Within DFT-LDA, ordered Hf0.75Ti0.25S2 (No. 10) (remark: doubtful: the gap is so narrow that the bands may be inverted) is found to have a mean electron mass of 0.60 electron masses.
Within r2SCAN meta-GGA, InAlSb2 (R3m) (-3% uniaxial strain along [0001], other dimensions held) is found to have a mean electron mass of 0.14 electron masses.
Within r²SCAN+D3(BJ), ordered Sb2S1.5Se1.5 (No. 6) (-0.5% uniaxial deformation along [010]) is found to have a mean electron mass of 0.39 electron masses.
Within GGA-PBEsol, InN3ScY (No. 164) (P-3m1-ordered, unlike-pair fraction 33%) is found to have a mean electron mass of 0.46 electron masses.
Within GGA-PBE, AlAs3Ga5P3 (No. 25) (+2% strain along [001], no Poisson relaxation) is found to have a mean electron mass of 0.08 electron masses.
Within GGA-PBEsol, NbO4Y (No. 125) is found to have a mean electron mass of 3.48 electron masses.
ordered NaTa0.5Nb0.5O3 (No. 146) ((0001)-plane biaxial strain: +2%) was studied in GGA-PBE, where its mean electron mass equals 0.75 electron masses.
Within r2SCAN meta-GGA, InBAlAs3 (Cm) (remark: doubtful) is found to have a mean electron mass of 0.28 electron masses.
BiLiO6Pb2 (No. 146) was studied in GGA-PBEsol, where its mean electron mass equals 2.28 electron masses.
Within rev-vdW-DF2, ordered MoS0.25Se0.25Te1.5 (No. 6) (+0.75% uniaxial deformation along [010]) is found to have a mean electron mass of 0.57 electron masses.
Within LAK, ordered In0.75Sc0.25N (No. 156) (with the lattice vectors of In3AlN4) is found to have a mean electron mass of 0.18 electron masses.
Within GGA-PBE, monoclinic O2Zr (-1% uniaxial deformation along [001]) is found to have a mean electron mass of 1.39 electron masses.
Within PW91, Ba3O9Ti2Zr (No. 65) (+0.8% uniaxial deformation along [100]) (remark: doubtful: the result may have an error that comes from the set-up or the analysis) is found to have a mean electron mass of 0.63 electron masses.
MgZn4O5 (I-4m2) (-4.5% biaxial strain in the (100) plane) was studied in GGA-PBE, where its mean electron mass equals 0.19 electron masses.
Within vdW-DF, HfWO5 (I4mm) (remark: doubtful) is found to have a mean electron mass of 0.46 electron masses.
Ga3InN6Sc2 (No. 8) was studied in GGA-PBE, where its mean electron mass equals 0.16 electron masses.
C7Si6Ti (No. 160) was studied in GFN1-xTB (tight binding), where its mean electron mass equals 1.67 electron masses.
Within GGA-PBEsol, KBaZrNbO6 (F-43m) is found to have a mean electron mass of 0.48 electron masses.
ordered In0.25Al0.75P (No. 160) (under biaxial strain of +1.5% in the (10-10) plane, other dimensions fixed) was studied in mBJ (remark: doubtful), where its mean electron mass equals 0.40 electron masses.
Within GGA-PBEsol, BaSrHfPbO6 (Pmm2) is found to have a mean electron mass of 0.29 electron masses.
Within DFT-LDA, ordered PbZr0.5Ti0.5O3 (No. 99) (under biaxial strain of +2.4% in the (001) plane, other dimensions fixed) is found to have a mean electron mass of 0.89 electron masses.
AlCsH4 (No. 36) was studied in GGA-PBE (remark: doubtful), where its mean electron mass equals 0.99 electron masses.
ordered Ge0.7Si0.3 (No. 160) (external pressure of 0.5 GPa) was studied in GFN1-xTB (tight binding) (remark: doubtful: the gap is so narrow that the bands may be inverted), where its mean electron mass equals 0.31 electron masses.
ordered Hf0.5Zr0.5O2 (No. 7) ((001)-plane biaxial strain: -0.8%) was studied in r2SCAN meta-GGA, where its mean electron mass equals 1.83 electron masses.
Within SCAN, wurtzite BP (P63mc) (+1% biaxial strain in the (0001) plane, other dimensions held) is found to have a mean electron mass of 0.34 electron masses. In the lab, unstrained BP (zincblende, F-43m) shows an electron mass of 0.67 m_e (300 K).
Within r2SCAN meta-GGA, ordered Zr0.5Ti0.5CoP (No. 115) (remark: doubtful) is found to have a mean electron mass of 1.79 electron masses.
Cs2Ga2O3S (No. 166) was studied in PW91, where its mean electron mass equals 0.22 electron masses.
Within RPBE, Al2GaN4Y (No. 111) (+5.4% shear, axes [110] and [001]) is found to have a mean electron mass of 0.24 electron masses.
Within r2SCAN meta-GGA, 10H-CSi (No. 156) is found to have a mean electron mass of 0.47 electron masses. When CSi (phase not stated) is measured, the electron mass is 0.6 m_e (mean value).
Within GGA-PBE, wurtzite GaN (P63mc) (+2% biaxial strain in the (0001) plane) is found to have a mean electron mass of 0.14 electron masses. Measurements on unstrained GaN (P63mc) find an electron mass of 0.22 m_e (300 K, experimental literature value).
Mg3SeTe2 (No. 164) was studied in GGA-PBEsol, where its mean electron mass equals 0.23 electron masses.
Within GGA-PBEsol, ordered YGa1.5Al1.5N4 (No. 6) is found to have a mean electron mass of 0.29 electron masses.